{"compound": "Cu₂ZnGeSe₄", "space_group": "I4̄, tetragonal", "system": "geometry optimized with r2SCAN", "experiment": "band gap = 1.38 eV (powder, diffuse reflectance)", "method": "r2SCAN with independent particles and HSE06's gap, where absorption reaches 1 per μm", "calculated optical gap [eV]": 1.12}
{"compound": "BaSnS₂", "space_group": "P2₁/c, monoclinic", "system": "cell and ions relaxed in r2SCAN+rVV10", "experiment": "band gap = 2.4 eV (monoclinic)", "method": "G0W0 and the Wannier-Mott model, for the lowest exciton, which may be dark or indirect", "remark": "estimated for the indirect exciton, with the direct one at 2.80 eV, and with the binding by the Wannier–Mott model", "calculated optical gap [eV]": 2.65}
{"compound": "Ti4O7", "space_group": "P-1", "system": "on the r2SCAN+U structure", "experiment": "Ti4O7 (phase not stated): optical gap = 0.25 eV (low-temperature phase, approximate, optical absorption onset)", "method": "r2SCAN+U with independent particles and HSE06's gap, where absorption reaches 1 per μm", "calculated optical gap [eV]": 1.26}
{"compound": "zinc-blende AlP", "space_group": "F4̄3m, cubic", "system": "geometry optimized with r2SCAN", "experiment": "band gap = 2.45 eV (zincblende, 298 K, indirect)", "method": "r2SCAN with independent particles and G0W0's gap, where absorption reaches 1 per μm", "remark": "by direct transitions alone, 1.86 eV above the indirect gap", "calculated optical gap [eV]": 4.51}
{"compound": "CsLaP₄O₁₂", "space_group": "P2₁, monoclinic", "system": "geometry optimized with r2SCAN", "method": "r2SCAN with independent particles and HSE06's gap, where absorption reaches 1 per μm", "calculated optical gap [eV]": 7.18}
{"compound": "Cs₂SnI₆ double perovskite", "system": "cell and ions relaxed in r2SCAN+rVV10", "method": "G0W0 and the Wannier-Mott model, for the lowest exciton, which may be dark or indirect", "remark": "with the binding by the Wannier–Mott model", "calculated optical gap [eV]": 1.45}
{"compound": "Na₂In₂GeS₆", "space_group": "Cc, monoclinic", "system": "cell and ions relaxed in r2SCAN+rVV10", "experiment": "band gap = 3.17 eV (powder, 298 K, UV-vis diffuse reflectance)", "method": "G0W0 and the Bethe-Salpeter equation, for the lowest exciton, which may be dark or indirect", "calculated optical gap [eV]": 3.73}
{"compound": "NiNb2O6", "space_group": "Pbcn", "system": "on the r2SCAN+U structure", "experiment": "band gap = 2.2 eV (columbite-type orthorhombic)", "method": "r2SCAN+U with independent particles and HSE06's gap, where absorption reaches 1 per μm", "remark": "by direct transitions alone, 0.39 eV above the indirect gap", "calculated optical gap [eV]": 4.54}
{"compound": "Hg₃AsS₄Cl", "space_group": "P6₃mc, hexagonal", "system": "geometry optimized with r2SCAN", "experiment": "band gap = 2.41 eV (optical absorption)", "method": "r2SCAN with independent particles and HSE06's gap, where absorption reaches 1 per μm", "remark": "by direct transitions alone, 0.42 eV above the indirect gap", "calculated optical gap [eV]": 2.75}
{"compound": "monoclinic NaSbS2", "space_group": "C2/c", "system": "on the r2SCAN structure", "experiment": "band gap = 1.73 eV (monoclinic, powder, 300 K, UV-Vis diffuse reflectance)", "method": "G0W0 and the Wannier-Mott model, for the lowest exciton, which may be dark or indirect", "remark": "with the binding by the Wannier–Mott model", "calculated optical gap [eV]": 1.93}
{"compound": "Cs₂PdSe₈", "space_group": "I4₁/acd, tetragonal", "system": "cell and ions relaxed in r2SCAN+rVV10", "method": "r2SCAN+rVV10 with independent particles and HSE06's gap, where absorption reaches 1 per μm", "calculated optical gap [eV]": 2.35}
{"compound": "CsCl-type CsI", "space_group": "Pm3̄m, cubic", "system": "cell and ions relaxed in r2SCAN+rVV10", "experiment": "band gap = 6.3 eV (B2 (CsCl-type))", "method": "r2SCAN with spin-orbit coupling, by independent particles and with the shift to HSE06's gap, where absorption reaches 1 per μm", "calculated optical gap [eV]": 4.73}
{"compound": "sphalerite ZnTe", "system": "cell and ions relaxed in r2SCAN+rVV10", "experiment": "band gap = 2.3 eV (bulk)", "method": "r2SCAN+rVV10 with independent particles and G0W0's gap, where absorption reaches 1 per μm", "calculated optical gap [eV]": 2.67}
{"compound": "fluorite CdF₂", "system": "geometry optimized with r2SCAN", "experiment": "band gap = 8.0 eV (approximate)", "method": "r2SCAN with independent particles and HSE06's gap, where absorption reaches 1 per μm", "remark": "by direct transitions alone, 0.78 eV above the indirect gap", "calculated optical gap [eV]": 5.98}
{"compound": "La3CuGeSe7", "space_group": "P63", "system": "on the r2SCAN+rVV10 structure", "experiment": "band gap = 2.0 eV (hexagonal, approximate value)", "method": "r2SCAN+rVV10 with independent particles and HSE06's gap, where absorption reaches 1 per μm", "remark": "by direct transitions alone, 0.36 eV above the indirect gap", "calculated optical gap [eV]": 2.51}
{"compound": "orthorhombic GeSe", "system": "cell and ions relaxed in r2SCAN+rVV10", "experiment": "band gap = 1.13 eV (single crystal, room-temperature absorption)", "method": "r2SCAN+rVV10 with independent particles and G0W0's gap, where absorption reaches 1 per μm", "calculated optical gap [eV]": 2.03}
{"compound": "RbY(TeO₃)₂", "space_group": "Pnma, orthorhombic", "system": "geometry optimized with r2SCAN", "method": "r2SCAN with independent particles and HSE06's gap, where absorption reaches 1 per μm", "calculated optical gap [eV]": 4.63}
{"compound": "demicheleite-(I) (BiSI)", "space_group": "Pnma, orthorhombic", "system": "cell and ions relaxed in r2SCAN+rVV10", "experiment": "band gap = 1.5 eV (powder, room-temperature diffuse reflectance)", "method": "G0W0 and the Wannier-Mott model, for the lowest exciton, which may be dark or indirect", "remark": "with the binding by the Wannier–Mott model", "calculated optical gap [eV]": 2.63}
{"compound": "bixbyite In₂O₃", "system": "geometry optimized with r2SCAN", "experiment": "optical gap = 3.7 eV (roughly, the onset of strong absorption, above a weak onset, at an unstated temperature)", "method": "r2SCAN with independent particles and G0W0's gap, where absorption reaches 1 per μm", "calculated optical gap [eV]": 3.61}
{"compound": "beta-NaFeO2-type LiGaSe₂", "system": "geometry optimized with r2SCAN", "experiment": "band gap = 3.34 eV (single crystal, 298 K)", "method": "G0W0 and the Wannier-Mott model, for the lowest exciton, which may be dark or indirect", "remark": "with the binding by the Wannier–Mott model", "calculated optical gap [eV]": 3.69}
{"compound": "β-LiGaO₂", "system": "geometry optimized with r2SCAN", "experiment": "band gap = 5.6 eV (powder, optical band gap)", "method": "G0W0 and the Bethe-Salpeter equation, for the lowest exciton, which may be dark or indirect", "calculated optical gap [eV]": 5.72}
{"compound": "Ba₂YInSe₅", "space_group": "Cmc2₁, orthorhombic", "system": "cell and ions relaxed in r2SCAN+rVV10", "experiment": "band gap = 2.31 eV (powder, diffuse reflectance)", "method": "G0W0 and the Wannier-Mott model, for the lowest exciton, which may be dark or indirect", "remark": "with the binding by the Wannier–Mott model", "calculated optical gap [eV]": 2.46}
{"compound": "BaSn₂S₅", "space_group": "Pccn, orthorhombic", "system": "cell and ions relaxed in r2SCAN+rVV10", "experiment": "BaSn2S5 (orthorhombic): band gap = 2.35 eV (single crystal, approximate value)", "method": "G0W0 and the Wannier-Mott model, for the lowest exciton, which may be dark or indirect", "remark": "estimated for the indirect exciton, with the direct one at 2.72 eV, and with the binding by the Wannier–Mott model", "calculated optical gap [eV]": 2.62}
{"compound": "Cu3N", "space_group": "Pm-3m", "system": "on the r2SCAN structure", "experiment": "optical gap = 1.92 eV (anti-ReO3, UV-vis absorption)", "method": "r2SCAN with independent particles and HSE06's gap, where absorption reaches 1 per μm", "remark": "by direct transitions alone, 0.79 eV above the indirect gap", "calculated optical gap [eV]": 1.66}